Computed values

- monoclinic ZnSr2TeO6 (space group C2/m, monoclinic): the RPA on formation and cohesion (on r2SCAN's orbitals) RPA formation energy -2.30 eV/atom, cohesive energy E_coh from ACFDT-RPA 4.41 eV/atom
- tetragonal GdLiCl4 (space group I4_1/a, tetragonal): r2SCAN+rVV10 (remark: the magnetic order is undecided) maximum local magnetic moment 6.97 Bohr magnetons, saturation magnetic polarisation J_s 0.60 T, magnetic energy difference ΔE = E_other − E_FM (lowest-energy other order) 0.0 meV per magnetic atom
- rhombohedral Cu3Ir (space group R-3m, rhombohedral): DFT (r2SCAN) magnetization M 0.00 Bohr magnetons per atom
- monoclinic Cr3In2O8 (space group C2/m, monoclinic): hybrid DFT (HSE06) calculated E_gap 0.77 eV
- fluorite PaO2: the relaxation of a second structure type (r2SCAN) calculated E_g^KS(rutile phase) − E_g^KS(initial phase) 0.86 eV, ΔV/V_initial (initial phase → rutile phase) 22.4 %
- WSeS (space group P-6m2): vdW-DF3-opt2 crystallographic density D_x 8.54 g/cm³, formation energy ΔE_cp relative to the most competing phases 12 meV atom⁻¹
- YFe2Al (space group Pmma): DFT (r2SCAN) (remark: the magnetic order is undecided) magnetization M 1.05 Bohr magnetons per atom
- orthorhombic Cu2LiO2 (space group Pnma, orthorhombic): DFT (r2SCAN) magnetization M 0.00 Bohr magnetons per atom
- tetragonal Ga3Nb5 (space group I4/mcm, tetragonal), no spin: DFT (r2SCAN) mean atomic volume 16.9 Å^3/atom [observed: Ga3Nb5 (I4/mcm): volume 16.78 Å³/atom (diffraction)]
- triclinic Al2BaSiS6 (space group P1, triclinic): hybrid DFT (HSE06) calculated E_gap 3.88 eV
- B1 MgO: derived from diffusion Monte Carlo on cohesion (with LDA's fixed nodes) and from the RPA on formation and cohesion (on r2SCAN's orbitals) amount by which the random phase approximation underestimates the cohesive energy 0.18 eV/atom
- tetragonal Mn5B3 (space group I4/mcm, tetragonal), neutral vacant boron site (VB): DFT (r2SCAN) E_f(V_X) for the most electronegative element X 2.35 eV, total magnetic moment change ΔM upon vacancy formation 1.37 Bohr magnetons
- Zr5HgPb3 (space group P63/mcm), (11-22) surface: DFT (r2SCAN) work function φ 3.96 eV
- orthorhombic Sc4SiS2 (space group Cmmm, orthorhombic): DFT (r2SCAN) formation energy -1.40 eV/atom
- Ti5Ga4 (space group P63/mcm): DFT (r2SCAN) mean atomic volume 16.0 Å^3/atom [observed: volume 16.21 Å³/atom (diffraction)]
- monoclinic In2Cs2As2O (space group C2/m, monoclinic): r2SCAN+rVV10 formation energy -0.95 eV/atom
- tetragonal AlAsO4 (space group I-4, tetragonal): DFT (r2SCAN) bulk modulus B_0 23 GPa [observed: AlAsO4 (trigonal, P3121): bulk modulus 36 GPa]
- tetragonal Ir2EuSi2 (space group I4/mmm, tetragonal): DFT (r2SCAN) bulk modulus B_0 144 GPa
- mullite-type Al2Fe2Bi2O9, couplings: orders-hse06, transition: Néel, kelvin: 300: UppASD on a fit to orders in HSE06 Néel temperature T_N adopted in atomistic spin dynamics (ASD) 32 K
- orthorhombic In5AuSr2 (space group Cmcm, orthorhombic): DFT (r2SCAN) crystallographic density D_x 6.97 g/cm³, formation energy ΔE_cp relative to the most competing phases 57 meV atom⁻¹, cohesive energy E_c 2.90 eV/atom, N(E_F) 0.37 per eV per atom
- orthorhombic GaAuEu (space group Pnma, orthorhombic): DFT (r2SCAN) crystallographic density D_x 10.37 g/cm³, formation energy ΔE_cp relative to the most competing phases 21 meV atom⁻¹, cohesive energy E_c 3.59 eV/atom, N(E_F) 0.70 per eV per atom
- Hf3ZrO8 (space group I-42m): the RPA on formation and cohesion (on r2SCAN's orbitals) (remark: from hcp Zr) RPA formation energy -3.72 eV/atom
- tetragonal GaInMgSe4 (space group I-4, tetragonal): r2SCAN+rVV10 crystallographic density D_x 4.72 g/cm³, formation energy ΔE_cp relative to the most competing phases 6 meV atom⁻¹, cohesive energy E_c 3.53 eV/atom
- orthorhombic NiCoY (space group Imma, orthorhombic): DFT (r2SCAN) maximum local magnetic moment 1.56 Bohr magnetons, saturation magnetic polarisation J_s 0.00 T, absolute value of the spin polarization at E_F 0.00 %, magnetic energy difference ΔE = E_other − E_FM (lowest-energy other order) -13 meV per magnetic atom